Computed values

crystal & symmetry & system & functional & remark & result & expt. \\
\hline
ordered HgSe$_{0.5}$S$_{0.5}$ & P$\bar{4}$m2 & -3.6% equibiaxial strain in (100), other strain components zero & Stillinger-Weber (force field) & - & frequency of the lowest Γ-point optical mode (negative values denote imaginary frequencies) 67.60 cm⁻¹ & - \\
FeBi$_{2}$ScO$_{6}$ & R3 & (0001) biaxial strain, ε = +1% & PBE0 & - & net magnetic moment μ 0.50 Bohr magnetons per atom & - \\
MoSeTe & R3m & - & SevenNet-0+D3(BJ) (machine-learned potential) & - & elastic stiffness constant C$_{44}$ 10.87 GPa; ν (Hill average) 0.340 & - \\
Co2HfSi2 & I4/mmm & - & LDA (VWN) & - & DOS within ~0.2 eV of E$_{F}$ 0.507 states/eV per atom & - \\
Sc4GaN5 & I4/mmm & - & PBE & - & E$_{form}$ -1.48 eV atom⁻¹ & - \\
2H-WSe2 & P63/mmc & +3% shear strain between [1-100] and [0001] & PBE+D3(BJ) & - & calculated band gap E$_{g}$ 0.86 eV & unstrained WSe2 (2H, P63/mmc): band gap 1.2 eV \\
lonsdaleite (C) & P6$_{3}$/mmc & - & LDA & - & bulk modulus B$_{0}$ 467 GPa & C (cubic, Fd-3m): bulk modulus 442 GPa (298 K) \\
AlSb & F$\bar{4}$3m & (001) biaxial strain, ε = +1.6% & GW (G0W0 from PBE) & - & calculated min. direct gap 2.112 eV & unstrained AlSb (F-43m): smallest direct gap 2.3 eV \\
BiSb & R3m & +3% biaxial strain in the (11-20) plane & PET-OMat-S (machine-learned potential) & - & average volume per atom 35.7 Å^3/atom & - \\
SnCd$_{2}$S$_{2}$Te & Imm2 & - & PET-OMat-S (machine-learned potential) & - & frequency of the lowest Γ-point optical mode (negative values denote imaginary frequencies) -77.01 cm⁻¹ & - \\
CdPd$_{2}$Pt & C2/m & (100) biaxial strain, ε = +1.5% & PBEsol & - & DOS within ~0.2 eV of E$_{F}$ 0.868 states/eV per atom; avg. Fermi velocity v$_{F}$ 3.221 10⁵ m/s; direction-averaged in-plane stress σ$_{ip}$ (positive for tension) 3.945 GPa & - \\
ordered Sn$_{0.125}$Si$_{0.875}$ & Pm & - & HSE06@PBE & - & calculated band gap E$_{g}$ 0.70 eV & - \\
Ga$_{2}$La & P6/mmm & constrained to the SrGa$_{2}$ lattice & r²SCAN & - & DOS within ~0.2 eV of E$_{F}$ 0.504 states/eV per atom; avg. Fermi velocity v$_{F}$ 5.141 10⁵ m/s & - \\
Ag2Se & Fm-3m & +2.4% biaxial strain in the (001) plane & PBE+D3(BJ) & - & strain energy per atom 0.986 meV per atom; direction-averaged in-plane stress σ$_{ip}$ (positive for tension) 0.473 GPa & - \\
Ta$_{2}$TiHfN$_{4}$ & P2/m & - & SCAN & - & DOS within ~0.2 eV of E$_{F}$ 0.372 states/eV per atom & - \\
Pd$_{2}$SrAs$_{2}$ & I4/mmm & - & PET-OMat-S (machine-learned potential) & - & average volume per atom 20.4 Å^3/atom & - \\
Zr$_{3}$La$_{4}$O$_{12}$ & R$\bar{3}$ & +1% equibiaxial strain in (0001), other strain components zero & PBEsol & - & mean NN distance 2.153 Å; smallest first-neighbour distance of zirconium 2.061 Å; maximum distance from Zr to its first-shell neighbors 2.173 Å & - \\
SnCdSiGeO$_{7}$ & P1 & -1.2% [010] uniaxial strain & r²SCAN & - & maximum distance from O to its first-shell neighbors 1.764 Å; ⟨ε$_{⊥}$⟩ 0.444 % & - \\
Al$_{3}$Ga$_{3}$P$_{5}$As & Pmm2 & -0.5% [100] uniaxial strain & PBE & doubtful & CBM effective mass 0.19 m_e & - \\
tetragonal PbCsI$_{3}$ & - & - & PBE & - & CBM effective mass 0.20 m_e & - \\
GeBi$_{4}$Te$_{7}$ & P$\bar{3}$m1 & - & PBE0@PBE & - & calculated band gap E$_{g}$ 1.13 eV & band gap 0.21 eV (powder, temperature dependence of resistivity in the intrinsic region) \\
BiCuSe$_{2}$ & Pmmn & (010) biaxial strain, ε = +0.8% & PBE+D3 & - & DOS within ~0.2 eV of E$_{F}$ 0.235 states/eV per atom & - \\
NbTaSb$_{2}$O$_{10}$ & Pm & (100) biaxial strain, ε = -1.5% & PBEsol & - & average volume per atom 13.5 Å^3/atom & - \\
ZrHfSi$_{2}$O$_{8}$ & I$\bar{4}$m2 & - & MACE-MPA-0 (machine-learned potential) & - & average volume per atom 11.2 Å^3/atom & - \\